Computed values

Calculations on rhombohedral SnHfO3 (R3m) (-1.5% biaxial strain in the (0001) plane) with PET-OMAD-S (machine-learned potential) yield a cell volume per atom of 13.9 Å3/atom.

Calculations on tetragonal Zn4SeTe3 (P4/mmm) with r2SCAN yield a cell volume per atom of 22.5 Å3/atom.

Calculations on Cs2Na2HfSe3S (P1) with PBEsol yield a cell volume per atom of 36.9 Å3/atom.

With PET-MAD-S 1.6+D3(BJ) (machine-learned potential), we obtain for orthorhombic Zn2CdTe3 (Cmc21) a cell volume per atom of 30.0 Å3/atom.

Calculations on Lu2AuO2 (I4/mmm) with PBEsol yield a cell volume per atom of 16.2 Å3/atom.

Measurements on unstrained Ba2SnO4 (I4/mmm) find a volume of 16.17 Å³/atom (diffraction). With PET-OMAD-S (machine-learned potential), we obtain for K2NiF4-type Ba2SnO4 (+1% uniaxial strain along [001]) a cell volume per atom of 16.4 Å3/atom.

Measurements on HgSe (F-43m) find a volume of 27.98 Å³/atom (diffraction). Calculations on orthorhombic HgSe (Pmmn) with Stillinger-Weber (force field) yield a cell volume per atom of 32.3 Å3/atom.

Calculations on monoclinic SrAuSi2P3 (P21/m) with HISS yield a cell volume per atom of 22.3 Å3/atom.

Calculations on rhombohedral MnHfBr6 (R-3) with PET-OMat-S (machine-learned potential) yield a cell volume per atom of 30.1 Å3/atom.

Calculations on tetragonal V2Sn (I4/mmm) with LDA yield a cell volume per atom of 14.9 Å3/atom.

Calculations on AuPO4 (C2/c) with r2SCAN yield a cell volume per atom of 14.1 Å3/atom.

Calculations on hexagonal Fe3MgSn2 (P6/mmm) with r2SCAN (remark: doubtful) yield a cell volume per atom of 18.0 Å3/atom.